First-principles data

Formula, Symmetry, Method, Bulk elastic modulus [GPa], experiment
NbCoPd4, Amm2, DFT-PBEsol, 212, -
SrLaFeMoO6, "P21, #4", r2SCAN+U, 145, -
Mn4IrCu3, "P4mm, #99", DFT (r2SCAN), 128, -
KNaAg2Te2, C2/m, r2SCAN+rVV10, 19, -
NbIn3Sn, "R-3m, #166", r2SCAN+rVV10, 73, -
YCo2Cu3, "Cmmm, #65", DFT-PBEsol, 145, -
MnFe3, Fm-3m, DFT (r2SCAN), 145, -
ScZrVFe3, P63mc, DFT (r2SCAN), 110, -
Ti2MoFe6, "P-62m, #189", DFT (r2SCAN), 159, -
Ca2La7Ni3N9, C2/m, DFT (r2SCAN), 117, -
SrCuGaN2, "P3m1, #156", DFT (r2SCAN), 120, -
Y2FeNi9, "Immm, #71", DFT (r2SCAN), 159, -
Se2S, "C2, #5", r2SCAN+rVV10, 19, -
Pd3Te2, "R32, #155", DFT (r2SCAN), 86, -
Ti4MoNi3, Im-3m, DFT (r2SCAN), 174, -
Mg2NiB2, P4/mbm, DFT (r2SCAN), 123, -
Ge5Si3O16, P3121, DFT (r2SCAN), 43, -
ZnAlCrO4, Imma, r2SCAN+U, 205, -
Al2SiSe, "I-42d, #122", DFT (r2SCAN), 65, -
ordered W0.875Mo0.125, "R-3m, #166", DFT (r2SCAN), 314, -
FeRu3, "P63/mmc, #194", DFT (r2SCAN), 261, -
Bi2Se3, Fddd, r2SCAN+D4, 28, "Bi2Se3 (rhombohedral tetradymite, R-3m): bulk modulus 53 GPa (300 K, high-pressure powder XRD)"
MnGaB, "Cmcm, #63", DFT (r2SCAN), 118, -
Cr3Co27Pt10, P-6m2, DFT (r2SCAN), 207, -
CuScGaPN4, "I-4, #82", DFT (r2SCAN), 187, -
InGe2As, "I-42d, #122", r2SCAN+rVV10, 58, -
Ti6S, "Cmcm, #63", DFT (r2SCAN), 118, -
hexagonal Y(OH)3, -, r2SCAN+rVV10, 87, -
Cu3In2Ga3P2S6, I-42m, r2SCAN+rVV10, 82, -
TaNb4Mn4P4, "I4/m, #87", DFT (r2SCAN), 189, -
Be2Al3BO8, "P21/m, #11", DFT (r2SCAN), 240, -
Ca3TiN3, "Cmcm, #63", DFT (r2SCAN), 88, -